DFT results

With LAK, we obtain for W2CoNiSi8 (P2/m) (remark: doubtful: it includes the strain energy of another functional's geometry) a ΔEf of 0.06 eV/atom.

With DFT (r2SCAN), we obtain for NbTaO4 (P21/c) (at 4 GPa) a calculated bandgap of 0.00 eV.

Calculations on KCdBi (P4/nmm) with SevenNet-0 (machine-learned potential) yield a c44 of 6.19 GPa, a Poisson's ratio (Voigt–Reuss–Hill average) of 0.296, a longitudinal sound velocity vl (polycrystalline) of 1.957 km/s, a polycrystalline transverse sound velocity of 1.053 km/s and a θD from the mean sound velocity of 106.0 K.

Calculations on Ga2S2Se (P-3m1) with PBE+D3(BJ) yield a crystal density of 4.129 g cm⁻³ and a unit-cell edge length a of 3.694 Å.

Calculations on WMoS3Te (P3m1) ((0001) in-plane biaxial strain of -1.5%) with PBE+D3(BJ) yield a unit-cell edge length a of 3.183 Å, a c of 12.51 Å, a crystal density of 7.615 g cm⁻³, a mean nearest-neighbour distance of 2.453 Å, a minimum first-shell coordination distance d_min of Te of 2.702 Å and a distance from Te to its farthest first-shell neighbor of 2.702 Å.

With rSCAN, we obtain for TiSi (titanium monosilicide) (Cmmm) an electronic density of states near the Fermi level (within about 0.2 eV) of 0.538 states/eV per atom.

As measured, Ti3C2Ge (MAX phase, P63/mmc) at ambient pressure has a band gap of 0 eV (a metal, no gap). With DFT (r2SCAN), we obtain for Ti3C2Ge (P63/mmc) (at 4.5 gigapascals) a calculated bandgap of 0.00 eV.

With DFT (PBEsol), we obtain for Zr2VN3 (C2/m) a ΔEf of -1.63 eV/atom.

Calculations on double perovskite Ba2ZnMoO6 (at 8 gigapascals) with DFT (PBE) yield an atomic volume of 13.1 A^3/atom.

With DFT (PBE), we obtain for BaAl2HfO6 (R32) an atomic volume of 11.2 A^3/atom.

Calculations on CsLuC2O6 (C2/c) with PBE+D3(BJ) (remark: doubtful) yield a hole conductivity effective mass (directional harmonic mean) of 2.978 m0.

In the lab, InP (P63mc) shows an electron mass of 0.078 m_e (nanostructure, along c, magneto-photoluminescence up to 29 T). With revPBE, we obtain for WZ indium monophosphide (+3% strain applied along the [0001] axis) (remark: doubtful: the gap is so narrow that the bands may be inverted) a conduction-band effective mass of 0.03 m0.